Mg₂BaP₂ (P3̄m1) was studied in PBE, where its ρ equals 3.26 g cm⁻³ and its cohesive energy (E_coh) equals 3.34 eV per atom.

BC2N (R3m) was studied in r2SCANh, where its computed minimum direct energy gap equals 5.69 eV, its ρ equals 3.53 g cm⁻³ and its decomposition energy (negative if stable) equals 175 meV atom⁻¹.

Within HSE06, barium metatantalate (P3̄1m) is found to have a computed minimum direct energy gap of 6.14 eV. As measured, BaTa2O6 (tetragonal, P4/mbm) has a band gap of 3.8 eV.

Within r2SCAN, RhMnP (P6̄2m) is found to have a magnitude of the spin polarisation of the Fermi-level density of states of 44 %.

Within r2SCAN, scandium antimonide (Pm3̄m) is found to have a formation energy per atom of -0.7 eV per atom. In experiments on ScSb (Fm-3m), the formation enthalpy is -224 kJ/mol (298 K, direct synthesis calorimetry).

Within r2SCAN+rVV10, Mn₂MgP₂ (P4mm) is found to have a cell volume per atom of 18 Å³/atom.

Within r2SCAN, Mn2Ni2Cu (I4mm) is found to have a cell volume per atom of 12 Å³/atom.

UCu₂O₄ (C2/m) was studied in r2SCAN+rVV10, where its cell volume per atom equals 12 Å³/atom.

SrKAs (P4/nmm) (start: HSE06) was studied in G₀W₀@HSE06, where its min. E_g^dir (G0W0, HSE06 start) equals 2.30 eV and its excess of the smallest direct quasiparticle bandgap over the fundamental one in one-shot GW from HSE06 equals 0.15 eV.

Au₃CsS₂ (C2) was studied in HSE06 with spin-orbit coupling, where its bandgap calculated using HSE06 with SOC equals 3.54 eV, its spin splitting at the top of the valence band with the HSE06 hybrid functional equals 26 meV, its Rashba parameter at the valence band maximum (HSE06) equals 0.15 eV Å, its HSE06 share of the spin texture along one axis near the VBM equals 77 %, its HSE06-calculated overall uniaxial share of spin polarisation at the valence band edge equals 77 % and its HSE06 spin splitting at the conduction band minimum equals 69 meV.

Within PBEsol against the same structure, cubic Heusler InPt₂Lu (compare: structure) is found to have an E − E_ref (PBEsol, ref: lower-energy structure in the trial report) of 24 meV atom⁻¹.

Within r2SCAN+rVV10, IrAc₆I₁₀ (P1̄) is found to have a largest local moment of 0.06 μ_B.

Within PBE, sodium sulphate (I4̄) is found to have a shear modulus G of 13 GPa and an E of 32 GPa. In the lab, Na2SO4 (thenardite, Fddd) shows a shear modulus of 22.3 GPa (single crystal, 298 K, isotropic average).

PtLaP (I4₁md) was studied in r2SCAN, where its cell volume per atom equals 21 Å³/atom.

LiLuO2 (Pnnm) was studied in HSE06, where its computed minimum direct energy gap equals 6.14 eV and its ρ equals 7.72 g cm⁻³.

Within PBE, RuCoF₆ (R3̄) is found to have a net magnetic moment μ of 0.6 μB per atom.

TiFe6Si3 (R3m) was studied in r2SCAN, where its formation energy per atom equals -0.3 eV per atom.

Fe₅ZnO₈ (F4̄3m) was studied in PBEsol+DMFT at 600 K, where its proportion of states on the magnetic ions at that gap's poorer edge equals 41 %.

Within r2SCAN+D4, HP₂O₂F₃ (P2₁) is found to have a ρ of 2.19 g cm⁻³ and a decomposition energy (negative if stable) of 79 meV atom⁻¹.

Within r2SCAN+rVV10, MoSBr (P-1) is found to have a cell volume per atom of 21 Å³/atom.

Within r2SCAN+U, CrMoF6 (Fm-3m) is found to have a cell volume per atom of 15 Å³/atom.

Within HSE06, CuBi₂O₂Br₃ (P4̄) is found to have a computed bandgap of 1.6 eV.

Within HSE06 under pressure (with r2SCAN+rVV10's cells and pressures), Cs4SrCdSe4 (I222) is found to have a volume deformation potential a_V of the smallest direct HSE06 gap of -3.21 eV.

NaLiFe2Te4 (I-42m) was studied in HSE06, where its computed bandgap equals 1.1 eV.